| Compound | Symmetry | System | Method | Remark | Atomic volume [A^3/atom] | experiment |
|---|---|---|---|---|---|---|
| Al1 Ga1 S1 Se2 | Cm, No. 8 | Cm-ordered, unlike-pair fraction 71% | r2SCAN | - | 24 | - |
| Lu1 O4 Sb1 | P2/c, No. 13 | - | SevenNet-l3i5 (machine-learned potential) | - | 13 | - |
| Cu3 Ge1 Pd4 | I4/mmm, No. 139 | - | MACE-MPA-0 (machine-learned potential) | - | 14 | - |
| Al1 Ga6 P1 Sb6 | Imm2, No. 44 | (001)-plane biaxial strain: -1% | PBEsol | - | 27 | - |
| CsBrF2 | P63/mmc | - | HSE06 | - | 32 | - |
| Mg2Ni10As3P | C2 | - | r2SCAN | - | 13 | - |
| CH7Ga3O | P-1, No. 2 | - | r²SCAN+D3(BJ) | - | 15 | - |
| Co3 Ni2 Pt1 W2 | Pmm2, No. 25 | - | HSE06 | - | 12 | - |
| Co1 Nb1 Pt2 | P4/mmm, No. 123 | - | HSE06 | - | 14 | - |
| Au2 Cu1 Sn3 | R-3c, No. 167 | - | HSE06 | - | 22 | - |
| Bi1 S3 Y4 | I4/mmm, No. 139 | - | PBEsol | - | 23 | - |
| Y2RePt3Si4 | P-4m2 | - | PBEsol | - | 17 | - |
| Ga1 Ni5 P1 | P4/mmm, No. 123 | - | optB88-vdW | - | 12 | - |
| Lu3 N9 O1 Si5 | Pbcm, No. 57 | - | HSE06 | - | 12 | - |
| Ge1 La1 Ru2 Si1 | I4mm, No. 107 | (001)-plane biaxial strain: +1.5% | PBEsol | - | 18 | - |
| Al7 Co1 Cu4 | Cmm2, No. 35 | at a pressure of 16 GPa | r2SCAN | - | 12 | - |
| Ni2 P2 Sr1 | I4/mmm, No. 139 | - | mBEEF | - | 17 | - |
| Ag2 Ge1 O4 Pb1 | I222, No. 23 | - | SevenNet-0 (machine-learned potential) | - | 15 | - |
| Ag4 Au5 | I4/mmm, No. 139 | - | PET-MAD-S 1.6 (machine-learned potential) | - | 18 | - |
| carbon | R-3m, No. 166 | -0.5% [0001] uniaxial strain | GFN1-xTB (tight binding) | - | 9 | unstrained C (Fd-3m): volume = 5.67 Å³/atom (323 K, diffraction) |
| Ba2 H3 N3 Sr4 | C2/m, No. 12 | (010)-plane biaxial strain: +1.5% | r2SCAN | - | 21 | - |
| Hg2SO4 | P2/c | -2.4% uniaxial strain along [010] | r²SCAN+D3(BJ) | - | 16 | unstrained Hg2SO4 (P2/c): volume = 16.59 Å³/atom (295 K, diffraction) |
| FePb4 | P4/mcc | - | HSE03 | doubtful | 28 | - |
| NbNi2 | I4/mmm | - | r²SCAN+rVV10 | - | 13 | - |
| Ni3 Pb4 Pt2 | P3m1, No. 156 | - | PBEsol | - | 19 | - |
| Pb1 Sn1 Te2 | C2/m, No. 12 | - | PET-OMAD-S (machine-learned potential) | - | 32 | - |
| Ga1 Hg1 Ir2 | Pm-3m, No. 221 | - | PET-OMAD-S (machine-learned potential) | - | 15 | - |
| Mn4Cu3Al | Immm | - | r2SCAN | - | 11 | - |
| S2 Sn1 Te2 Zr1 | P-3m1, No. 164 | - | r²SCAN+D3(BJ) | - | 26 | - |
| Mn7 Pd9 | I4/mmm, No. 139 | at a pressure of 3 GPa | r2SCAN | not the ground state | 15 | - |
| C2H6N10O2 | P-1, No. 2 | at a pressure of 2 GPa | PET-OMat-S+D3(BJ) (machine-learned potential) | - | 8 | C2H6N10O2 (P-1) at ambient pressure: volume = 8.73 Å³/atom (153 K, diffraction) |
| calcium hexafluorotitanate | R-3, No. 148 | - | PBEsol | - | 17 | CaTiF6 (R-3m): volume = 16.99 Å³/atom (diffraction) |